crystal  symmetry  system  measured  method  result
Eu₉MgB₂₀O₄₁S₂  P6₃/m  -  -  r2SCAN+D4  net magnetization 0.78 μB/atom
Co₃Sn₂S₂  R-3m  -  -  vdW-DF-cx  longitudinal sound velocity 5.25 km s⁻¹; S-wave velocity VS 2.96 km s⁻¹; TD 395 K
AlB2-type zirconium diboride  -  -  volume 10.18 Å³/atom (diffraction)  revTPSS  atomic volume 10.1 Å³/atom
LiBaF3  Pm-3m  on the r2SCAN structure  refractive index 1.544 (powder, at 589 nm, grain immersion)  r2SCAN with independent particles and HSE06's gap, at 589 nm  refraction index 1.57; birefringence δ 0.000